First-principles data

We ran PET-MAD-S 1.6 (machine-learned potential) on InBP2 [P3m1] (remark: without LO-TO splitting) and found that its highest optical phonon frequency at Γ is 708 cm-1.
We ran r2SCAN on SiTi [Cmmm] ((001) in-plane biaxial strain of +2.25%) (remark: without LO-TO splitting) and found that its highest optical phonon frequency at Γ is 360 cm-1.
When ScInN2 [P4/mmm] is calculated with PET-OMat-S (machine-learned potential) (remark: without LO-TO splitting), the highest optical phonon frequency at Γ is 499 cm-1.
We ran MACE-MPA-0 (machine-learned potential) on CoIrRuW [Pmmm] ([100] axis strained uniaxially by +0.75%) (remark: without LO-TO splitting) and found that its highest optical phonon frequency at Γ is 201 cm-1.
We ran PBEsol on Br$_4$Cd$_3$F$_2$ [I4/mmm] (remark: without LO-TO splitting) and found that its highest optical phonon frequency at Γ is 474 cm-1.
We ran MACE-MPA-0+D3(BJ) (machine-learned potential) on trigonal Se (under biaxial strain of -3.6% in the (0001) plane, other dimensions fixed) (remark: doubtful: it relaxed to a cell whose proportions differ from the given one's by over 8%; without LO-TO splitting) and found that its highest optical phonon frequency at Γ is 189 cm-1. Measurements on unstrained Se (chain-structured selenium, P3121) find a highest zone-centre phonon of 236 cm⁻¹ (powder, Raman spectroscopy).
We ran PET-OMat-S (machine-learned potential) on Co$_2$MnO$_6$Ti [R3] (remark: without LO-TO splitting) and found that its highest optical phonon frequency at Γ is 641 cm-1.
We ran PBEsol on rock-salt CsCl [Fm-3m] (+1% biaxial strain in the (001) plane) (remark: without LO-TO splitting) and found that its highest optical phonon frequency at Γ is 102 cm-1. In the lab, CsCl (Pm-3m) shows a highest zone-centre phonon of 101 cm⁻¹ (film, far-infrared transmission).
We ran LDA on AlCu$_2$O$_4$Sc [P$\bar{3}$m1] (remark: without LO-TO splitting) and found that its highest optical phonon frequency at Γ is 792 cm-1.
We ran RPBE on zinc-blende GaBi [F-43m] (-1% biaxial strain in the (110) plane) (remark: without LO-TO splitting) and found that its highest optical phonon frequency at Γ is 170 cm-1.
We ran PET-OMat-S (machine-learned potential) on VTaO4 [P-4m2] (remark: without LO-TO splitting) and found that its highest optical phonon frequency at Γ is 680 cm-1.
When rosiaite-type O$_6$Sb$_2$Sr ((0001) in-plane biaxial strain of -1.5%) is calculated with PBE (remark: without LO-TO splitting), the highest optical phonon frequency at Γ is 641 cm-1.
We ran PBE+D3(BJ) on Ga$_3$InSSe$_3$ [P3m1] ([1$\bar{1}$00] axis strained uniaxially by +1.5%) (remark: without LO-TO splitting) and found that its highest optical phonon frequency at Γ is 299 cm-1.
We ran PBE on In2PAs [P-4m2] (+2% biaxial strain in the (110) plane, other dimensions held) (remark: without LO-TO splitting) and found that its highest optical phonon frequency at Γ is 264 cm-1.
We ran PBE on B2 CoAl [Pm-3m] (remark: without LO-TO splitting) and found that its highest optical phonon frequency at Γ is 327 cm-1.
When C [R$\bar{3}$m] ((0001) in-plane biaxial strain of +1%) is calculated with rev-vdW-DF2 (remark: without LO-TO splitting), the highest optical phonon frequency at Γ is 1520 cm-1. Experimentally, unstrained C (diamond, Fd-3m) has a highest zone-centre phonon of 1332 cm⁻¹ (single crystal, T2g, Raman).